Calculated properties

crystal  symmetry  system  theory  remark  volume per atom [Å^3/atom]  experimental value
Si4 Ti3 Zr1  Pm  under uniaxial strain of -3% in the [010] direction  MACE-MPA-0 (machine-learned potential)  -  15.4  -
Hf1 O9 Pb3 Ti2  Cmmm  external pressure of 4 GPa  DFT-PBEsol  -  12.4  -
O4 Si1 Ti1  Pmmm  external pressure of 5 GPa  MACE-MPA-0 (machine-learned potential)  -  9.2  -
Ba1 O6 Sr1 Zr2  P4/mmm  external pressure of 4.5 GPa  DFT-PBEsol  -  14.0  -
Ga1 In1 Te2  P4/mmm  -  DFT-r2SCAN  -  28.0  -
Hg1 Pb4 Pd1  I422  -  rSCAN  -  26.2  -
Al1 B1 Sb2  P$\bar{3}$m1  -  DFT (LDA)  -  21.9  -
hexagonal diamond Sn  P6$_3$/mmc  starting from the P63/mmc structure  MACE-MPA-0 (machine-learned potential)  -  35.6  Sn (I41/amd): volume = 27.06 Å³/atom (298 K, diffraction)
beta-Si$_3$N$_4$  -  -  GFN1-xTB (tight binding)  -  11.3  volume = 10.40 Å³/atom (295 K, diffraction)
cubic LaAlO3  Pm-3m  at 12 GPa  DFT (LDA)  -  10.0  LaAlO3 (Pm-3m) at ambient pressure: volume = 11.11 Å³/atom (diffraction)
Cr1 Na1 S4 Te1  P2/m  under uniaxial strain of -1.5% in the [010] direction  DFT-PBE  -  23.7  -
Al1 As4 B3  Imm2  -  DFT (LDA)  -  19.0  -
C2 Mg2 O3 Te3  C2  -  DFT-PBE  -  24.3  -
Mn1 O3 S1 Sc2  P$\bar{6}$m2  -  DFT-PBEsol  doubtful  15.1  -
GaB2P3  P3m1  -  DFT (LDA)  -  14.0  -
MgGe2O5  P-1  -  DFT-PBEsol  -  10.2  -
In2 O1  Pn$\bar{3}$m  -  PET-MAD-S 1.6 (machine-learned potential)  -  20.6  -
Cr1 Fe1 La2 O6  Fm$\bar{3}$m  -  PET-OMat-S (machine-learned potential)  not the ground state  12.2  -
Al3 N4 Sc1  Pm$\bar{3}$m  external pressure of 12 GPa  DFT-r2SCAN  -  8.8  -
Al1 C2 In1 Ti4  P$\bar{6}$m2  -3% isotropic strain within the (0001) plane  PET-OMAD-S (machine-learned potential)  -  13.5  -
Al5 As4 P1  R3m  -  SevenNet-0+D3(BJ) (machine-learned potential)  -  22.2  -
Co1 Mn1 Ni2  Pmm2  -  PET-OMat-S (machine-learned potential)  -  11.2  -
Cr1 Nb1 S4  Cmmm  -  DFT-PBEsol  -  18.3  -
Bi4 Eu3 In3  I$\bar{4}$3d  -  PBE+U  -  34.1  -